| formula | space group | system | theory | average volume per atom [Å^3/atom] | measured |
|---|---|---|---|---|---|
| Co₂MnSe₄ | C2/m | - | r2SCAN+rVV10 | 17.8 | - |
| Ti₁₁RhB₂₄ | R-3m | - | r2SCAN | 8.5 | - |
| Sc₂NbNi₉ | P4/mmm | - | r2SCAN | 12.2 | - |
| Ba2NdBiO6 | C2/m | - | r2SCAN | 16.7 | - |
| Mg₂SbN₃ | C2/m | non-spin-polarized | r2SCAN | 10.7 | - |
| spinel Co₃O₄ | - | - | r2SCAN | 9.3 | volume 9.37 Å³/atom (diffraction) |
| Cu₄Mo₅O₁₇ | P-1 | - | r2SCAN | 12.0 | volume 12.15 Å³/atom (diffraction) |
| TiNbC₂ | R-3m | - | r2SCAN | 10.7 | - |
| Nb₁₆C | P4/mmm | non-spin-polarized | r2SCAN | 17.5 | - |
| Cr₃Pd₁₃ | I4/mmm | - | r2SCAN | 14.8 | - |
| ScSi₃ | Cmcm | - | r2SCAN | 16.7 | - |
| cubic antiperovskite Ca₃PbN | - | - | r2SCAN | 23.6 | - |